Crystal & Space group & Case & Theory & Remark & Result & measured \\
\hline
ordered Ge$_{0.875}$Sn$_{0.125}$ & P3m1, trigonal & - & DFT (LDA) & - & mean atomic volume 24 Å3/atom & - \\
rubidium iodide & - & 2D slab & MACE-MPA-0 (machine-learned potential) & without LO-TO splitting & highest phonon wavenumber at q = 0 (without LO–TO splitting) 80 cm⁻¹ & - \\
TaSTe & P$\bar{6}$m2, hexagonal & - & DFT (LDA) & - & density of states within about 0.2 eV of the Fermi energy 1.096 states/eV per atom & - \\
Ga3PAsSb & Imm2 & +2.4% uniaxial strain along [001], other dimensions held & DFT-PBEsol & - & E$_{strain}$ 4.060 meV per atom; applied uniaxial stress (σ > 0 for tension) 2.433 GPa & - \\
InAl3Sb4 & R3m & - & HSE03 & - & calculated band gap E$_{g}$ 1.1 eV & - \\
BiIn$_{3}$O$_{6}$ & R3, rhombohedral & -1% biaxial strain in the (0001) plane & DFT-PBEsol & - & calculated band gap E$_{g}$ 1.8 eV & - \\
Ni$_{3}$Au$_{3}$Sn$_{2}$ & R$\bar{3}$m, rhombohedral & -0.75% biaxial strain in the (11-20) plane & DFT-PBEsol & - & length of lattice vector c 23.44 Å; crystal density 13.22 g/cm³; mean nearest-neighbour distance 2.576 Å; minimum first-shell distance around Sn 2.490 Å; longest Sn bond length in the first coordination shell 2.874 Å; relative change in the (11$\bar{2}$0) interplanar spacing 1.073 % & - \\
LuVIn & Fmm2, orthorhombic & +1.5% biaxial strain in the (010) plane & DFT-PBEsol & - & density of states within about 0.4 eV of the Fermi energy 0.712 states/eV per atom; highest spin moment of any atom 2.131 μB; E$_{strain}$ 4.759 meV per atom; average in-plane normal stress (+ tensile, − compressive) 2.298 GPa & - \\
SnCO$_{4}$ & I$\bar{4}$, tetragonal & +2.4% biaxial strain in the (001) plane, other dimensions held & DFT-r2SCAN & - & calculated band gap E$_{g}$ 3.1 eV & - \\
MgAl$_{2}$ZrO$_{6}$ & R32, rhombohedral & - & r²SCANh & - & calculated band gap E$_{g}$ 5.2 eV & - \\
β-Sn & I41/amd & -1.6% uniaxial strain along [110] & DFT-PBE & - & mean atomic volume 28 Å3/atom & unstrained Sn (I41/amd): volume 27.05 Å³/atom (diffraction) \\
ordered ZnS$_{0.5}$Te$_{0.5}$ & P3m1, trigonal & - & DFT-HSE06 & - & calculated lowest direct bandgap 1.268 eV & - \\
rock-salt GaN & Fm-3m & -3% biaxial strain in the (001) plane & DFT (LDA) & - & lowest zone-centre optic mode frequency (negative when imaginary) -156.4 cm⁻¹ & - \\
NiZnInBi & P3m1, trigonal & - & DFT-PBEsol & - & density of states within about 0.2 eV of the Fermi energy 0.393 states/eV per atom; average Fermi velocity 8.167 10⁵ m/s & - \\
Cd$_{4}$HgS$_{2}$Te$_{3}$ & Cm, monoclinic & - & DFT-PBE & - & minimum first-shell distance around Hg 2.671 Å; longest Hg bond length in the first coordination shell 2.863 Å & - \\
Al4Hf3C6 & R-3m & +1.5% biaxial strain in the (0001) plane & DFT-PBEsol & doubtful: the k-mesh, or the interpolation on it, may be too coarse & density of states within about 0.4 eV of the Fermi energy 0.145 states/eV per atom & - \\
Pb$_{3}$Mg$_{2}$S$_{4}$Se & R3m, rhombohedral & - & DFT-PBE & - & hole effective mass (harmonic mean over directions) 0.265 m0 & - \\
WMoCoB2 & Cmmm & - & revPBE & doubtful: it includes the strain energy of another functional's geometry & ΔE$_{f}$ -0.4 eV per atom & - \\
Li4CTe6O & P-62m & - & PBE+D3 & - & mean atomic volume 23 Å3/atom & - \\
bcc silver & - & - & SCAN & - & mean atomic volume 17 Å3/atom & Ag (Fm-3m): volume 17.06 Å³/atom (diffraction) \\
Fe$_{7}$Co$_{5}$Ni$_{2}$ & Cmmm, orthorhombic & - & MEAM (force field) & - & bulk modulus K 203 GPa & - \\
hafnium silicate & Cmmm, orthorhombic & -3% biaxial strain in the (001) plane & DFT-PBE & - & calculated band gap E$_{g}$ 2.1 eV & unstrained HfSiO4 (amorphous): band gap 6.0 eV \\
Ge$_{2}$ZrSiO$_{6}$ & P4/mmm, tetragonal & - & DFT-PBEsol & doubtful: it includes the strain energy of another functional's geometry & ΔE$_{f}$ -1.9 eV per atom & - \\
PtNiAl$_{2}$ & P4/mmm, tetragonal & +3.38% shear strain between [010] and [001] & CHGNet 0.3.0 (machine-learned potential) & - & lowest zone-centre optic mode frequency (negative when imaginary) 83.04 cm⁻¹ & - \\
PdAg3Co2Sn2 & Pm & - & DFT-PBE & - & crystal density 9.675 g/cm³; mean nearest-neighbour distance 2.682 Å; lattice parameter a 4.829 Å; unit-cell edge length b 4.647 Å; length of lattice vector c 6.006 Å; conventional unit-cell parameter β 90.22 degrees & - \\
Mn$_{2}$FeCo & Immm, orthorhombic & +1.6% biaxial strain in the (001) plane & DFT-PBEsol & - & lattice parameter a 2.768 Å; unit-cell edge length b 4.011 Å; length of lattice vector c 7.888 Å; crystal density 8.517 g/cm³; mean nearest-neighbour distance 2.405 Å; minimum first-shell distance around Fe 2.400 Å & - \\
LaTiAl$_{2}$O$_{6}$ & Imm2, orthorhombic & on the lattice of LaYAl2O6 & DFT-r2SCAN & - & magnetic moment 0.1 Bohr magnetons per atom & - \\
CrMoN$_{2}$ & P3m1, trigonal & +0.75% shear strain between [11-20] and [0001] & DFT-PBE & doubtful & density of states within about 0.2 eV of the Fermi energy 0.576 states/eV per atom; E$_{strain}$ 0.330 meV per atom; shear stress component 1.533 GPa & - \\
PbTiN$_{2}$ & R$\bar{3}$m, rhombohedral & - & MACE-MPA-0 (machine-learned potential) & - & lowest zone-centre optic mode frequency (negative when imaginary) -215.6 cm⁻¹ & - \\
CaMgNF & I$\bar{4}$m2, tetragonal & - & PBE+rVV10L & - & effective mass of electrons 0.25 m0 & - \\
Ba$_{3}$ICl$_{5}$ & - & 2D slab & DFT-PBEsol & doubtful & ionization energy 7.1 eV & - \\
Ba5Mn5O14 & P-3m1 & - & PBE+U & - & ΔE$_{f}$ -2.5 eV per atom & - \\